ordered MoVS1.5Te2.5 (space group P3m1) | rVV10 (remark: without LO-TO splitting) | highest phonon wavenumber at q = 0 (without LO–TO splitting): 368 cm⁻¹
NaCuH2S2 (space group Pm) | DFT (r2SCAN) | Cu-site bond length averaged over the 3 nearest neighbours: 2.264 Å
ordered PbCdS0.5Se1.5 (space group Cm), pressure: 3 GPa | BEEF-vdW (remark: doubtful) | conduction-band effective mass: 0.21 m_e
AuAlSnSe4 (space group I-4) | EV93 (remark: doubtful) | reciprocal of the direction-averaged inverse hole effective mass: 0.736 m_e
TiRu3Al5 (space group Imm2) | DFT (LDA) | DOS near EF (about ±0.2 eV): 0.444 states/eV per atom
NaPtTl2F6 (space group I4/mmm) | SOGGA | mean atomic volume: 15.8 Å3/atom
Pd7Sn3 (space group C2/m), biaxial ε∥ = +1%, (001) plane | PET-OMat-S (machine-learned potential) | energy difference ΔE with respect to the unstrained lattice: 1.618 meV atom⁻¹ | direction-averaged in-plane stress σip (positive for tension): 1.519 GPa
Ca2CuO3 (dicalcium cuprate) (space group Immm), pressure: 15 GPa | MACE-MPA-0 (machine-learned potential) | mean atomic volume: 11.6 Å3/atom [experiment: Ca2CuO3 (Immm) at ambient pressure: volume = 12.56 Å³/atom (diffraction)]
HgZn5Se2Te4 (space group P3m1) | evGW0@r²SCAN | calculated direct band gap: 0.896 eV
H6FeO3F3 (space group R3m) | LDA+U (remark: not the ground state) | largest atomic spin magnetic moment: 4.226 Bohr magnetons
CaSnNb2O8 (space group I-4m2) | DFT-PBEsol | calculated band-gap energy: 2.07 eV
RbKHfCl6 (space group I-4) | DFT (r2SCAN) (remark: doubtful) | reciprocal of the direction-averaged inverse hole effective mass: 2.174 m_e | transverse acoustic velocity vT in polycrystalline form: 1.258 km s⁻¹ | Debye characteristic temperature from elastic data: 136.6 K
Ni3InSnS2 (space group R-3m), biaxial ε∥ = +1.5%, (0001) plane | DFT (r2SCAN) | εzz (z normal to the (0001) plane): -0.956 %
CaSr3Pd (space group I4mm) | PET-MAD-S 1.6 (machine-learned potential) | ΔEf: -0.27 eV atom⁻¹
Ti4VGa3 (space group I4/mmm) | DFT-PBEsol (remark: without LO-TO splitting) | highest phonon wavenumber at q = 0 (without LO–TO splitting): 297 cm⁻¹
ordered Ac2Si0.5Ge0.5I2 (space group P2/m), biaxial ε∥ = +1.2%, (001) plane | rev-vdW-DF2 | mean atomic volume: 41.2 Å3/atom
LiAgAl2Se4 (space group I-42m) | DFT-PBEsol | conduction-band effective mass: 0.19 m_e
WFe2Pt (space group I-4m2) | SevenNet-l3i5 (machine-learned potential) | wavenumber of the lowest-lying optical phonon at the Brillouin zone centre (negative if imaginary): -134.8 cm⁻¹
LaFe4Al8 (space group I4/mmm), ferromagnetic configuration | DFT-PBEsol | DOS near EF (about ±0.4 eV): 0.628 states/eV per atom | spin polarization around the Fermi energy: -33.18 % | largest atomic spin magnetic moment: 1.490 Bohr magnetons
Ge2SnSSe2 (space group P-3m1) | PET-MAD-S 1.6 (machine-learned potential) | G_Hill: 33.76 GPa | modulus of elasticity (Hill average): 84.60 GPa | stiffness matrix element C11: 98.47 GPa | stiffness matrix element C12: 28.78 GPa | stiffness matrix element C13: 43.20 GPa | stiffness matrix element C33: 86.79 GPa
SbTeBr (space group P3m1) | DFT (LDA) | mean atomic volume: 30.7 Å3/atom
ordered Pb2SnS1.5Se1.5 (space group Cm) | hybrid DFT (HSE06) | mean atomic volume: 27.7 Å3/atom
CaF2 (calcium difluoride) (space group P42/mnm) | DFT-PBEsol | mean atomic volume: 15.7 Å3/atom [experiment: CaF2 (Fm-3m): volume = 13.58 Å³/atom (diffraction)]
WRu2Co (space group Pmm2) | hybrid DFT (HSE06) | DOS near EF (about ±0.2 eV): 0.461 states/eV per atom